DFT results

Pt2CoCu9 [P4/mmm]
functional: EAM (force field)
volume: 11.7 Å³/atom

Pd
functional: r2SCAN meta-GGA
volume: 14.9 Å³/atom
experimental value: volume 14.75 Å³/atom (diffraction)